DFT results

SCAN run on Pt2NI (#115) finished: density of electronic states g(E) within roughly 0.2 eV on either side of the Fermi level = 0.378 states/eV per atom, mean Fermi velocity ⟨vF⟩ = 2.642 10⁵ m/s
GW (G0W0@PBE) run on Li2KBN2 (#139), +1.5% biaxial strain in (110), no Poisson relaxation finished: calculated smallest valence-to-conduction band gap at the same k-point = 5.676 eV
PET-OMAD-S (machine-learned potential) run on YCu (Pm-3m) finished: V/N = 20.1 Å³/atom
DFT-PBEsol run on Mg2SiO4 (Fd-3m), -2.4% uniaxial strain along [110] (remark: doubtful) finished: directionally averaged hole effective mass (harmonic mean) = 1.922 m_0
DFT-PBEsol run on Sr2RbCsI6 (#123), at 2 gigapascals finished: a-axis length = 6.114 Å, lattice parameter c = 12.23 Å, crystal density = 4.195 g/cm³, ⟨dNN⟩ = 3.308 Å, shortest Cs–neighbor distance in the first coordination shell = 4.324 Å, longest Cs bond length in the first coordination shell = 4.343 Å
DFT-PBE run on SnSi7 (#215), +1% biaxial strain in (001), no Poisson relaxation (remark: doubtful: the gap is so narrow that the bands may be inverted) finished: directionally averaged hole effective mass (harmonic mean) = 0.196 m_0
PBE+D3(BJ) run on Sn3S5Se (#156) finished: a-axis length = 3.692 Å, lattice parameter c = 17.47 Å, crystal density = 4.793 g/cm³, ⟨dNN⟩ = 2.599 Å, shortest Se–neighbor distance in the first coordination shell = 2.683 Å, longest Se bond length in the first coordination shell = 2.683 Å
DFT-PBEsol run on hexagonal close-packed nickel finished: density of electronic states g(E) within roughly 0.2 eV on either side of the Fermi level = 1.998 states/eV per atom, mean Fermi velocity ⟨vF⟩ = 1.970 10⁵ m/s, near-EF spin polarization = -83.21 %, largest atomic spin magnetic moment = 0.643 μB [expt.: Ni (fcc, Fm-3m): ordered moment 0.6 μB (for Ni, 0 K, neutron diffraction)]
DFT-PBE run on Co10NiCu (P3m1), +1.6% biaxial strain in the (0001) plane (remark: doubtful) finished: magnetic moment per atom = 1.46 μB/atom
PET-OMat-S (machine-learned potential) run on InBSb2 (#115) finished: V/N = 26.5 Å³/atom
DFT (r2SCAN) run on GaMn3Li2O8 (#166), at 12 gigapascals finished: a-axis length = 5.573 Å, lattice parameter c = 14.02 Å, crystal density = 4.971 g/cm³, ⟨dNN⟩ = 1.876 Å, shortest Ga–neighbor distance in the first coordination shell = 1.950 Å, longest Ga bond length in the first coordination shell = 1.950 Å
PET-OMAD-S (machine-learned potential) run on GaInO3 (#155), (11-20) in-plane biaxial strain of -0.5% finished: V/N = 11.2 Å³/atom [expt.: unstrained GaInO3 (P63/mmc): volume 11.42 Å³/atom (diffraction)]
PET-OMat-S (machine-learned potential) run on Fe3Cr (#166) (remark: not the ground state) finished: heat of formation = 0.15 eV per atom
DFT-PBEsol run on zinc indium sulfide (#40) finished: directionally averaged hole effective mass (harmonic mean) = 0.527 m_0, energy relative to the ordered I-4 structure = 13.44 meV per atom
DFT-PBEsol run on KAs4O6I (P6/mmm) (remark: doubtful: it includes the strain energy of another functional's geometry) finished: heat of formation = -1.32 eV per atom
DFT-PBEsol run on WNaO3 (#221) finished: heat of formation = -2.18 eV per atom
RPBE run on Au3Na3Sb2 (#166) (remark: doubtful) finished: density of electronic states g(E) within roughly 0.2 eV on either side of the Fermi level = 0.043 states/eV per atom
DFT-PBEsol run on Ni2Ir4Ge3 (#38) finished: density of electronic states g(E) within roughly 0.2 eV on either side of the Fermi level = 0.752 states/eV per atom
HSEsol run on Al2PSb (R3m), at 2 GPa finished: calculated VBM–CBM gap = 1.08 eV
PET-OMat-S (machine-learned potential) run on Ni2Co4Ru (#8) finished: VRH shear modulus G = 96.43 GPa, isotropic Young's modulus in the Voigt–Reuss–Hill (VRH) scheme = 244.9 GPa, VRH Poisson's ratio = 0.270, longitudinal wave velocity of the polycrystalline aggregate = 5.670 km/s, transverse elastic wave velocity in the polycrystal = 3.184 km/s, elastic Debye temperature θD = 469.7 K
DFT-PBEsol run on Hf4ZrN5 (R-3m), at 5 GPa finished: V/N = 11.2 Å³/atom
DFT-PBEsol run on Zn2Al3InSe8 (C2) finished: average distance from the Zn site to its 4 nearest neighbors = 2.463 Å
DFT-PBE run on hafnium disulfide (#186) finished: directionally averaged hole effective mass (harmonic mean) = 0.793 m_0
HSE06@PBE run on Zn2SeTe (#115), +1% uniaxial deformation along [110] finished: calculated smallest valence-to-conduction band gap at the same k-point = 1.670 eV [expt.: unstrained ZnSe0.5Te0.5 (alloy, F-43m): band gap 2.12 eV]
DFT (r2SCAN) run on CuPt-ordered GaInAs2 (#160) finished: V/N = 25.6 Å³/atom
DFT (r2SCAN) run on WHf3Si8 (#38) finished: density of electronic states g(E) within roughly 0.4 eV on either side of the Fermi level = 0.372 states/eV per atom
PET-OMat-S (machine-learned potential) run on hexagonal close-packed zinc (remark: doubtful: it relaxed to a cell whose proportions differ from the given one's by over 8%) finished: elastic constant C44 = 24.42 GPa, VRH Poisson's ratio = 0.378, longitudinal wave velocity of the polycrystalline aggregate = 3.482 km/s, transverse elastic wave velocity in the polycrystal = 1.543 km/s, elastic Debye temperature θD = 210.0 K [expt.: C44 38.3 GPa (hcp), Poisson's ratio 0.25 (rolled), longitudinal speed of sound 4.17 km/s (plate (bulk) velocity), transverse speed of sound 2440 m/s (rolled), Debye temperature 240 K (hcp, calorimetric)]
DFT-PBEsol run on VMnP2 (#31), -1% uniaxial deformation along [100] finished: density of electronic states g(E) within roughly 0.2 eV on either side of the Fermi level = 0.759 states/eV per atom, strain energy per atom = 0.806 meV per atom, uniaxial stress (tension positive) = -1.969 GPa
DFT-PBE run on Al5P2As2Sb (#119), fixed Ga5P2As2Sb cell finished: electron band mass = 0.38 m_0
DFT-PBEsol run on AlGa3In2P6 (#8), -1.5% uniaxial deformation along [010] finished: V/N = 21.6 Å³/atom
DFT (r2SCAN) run on Ba3HfTi2O9 (Pmm2), -2.4% biaxial strain in the (100) plane finished: electron band mass = 1.33 m_0
PBE+D3(BJ) run on CdSiN2 (#187) finished: heat of formation = 0.98 eV per atom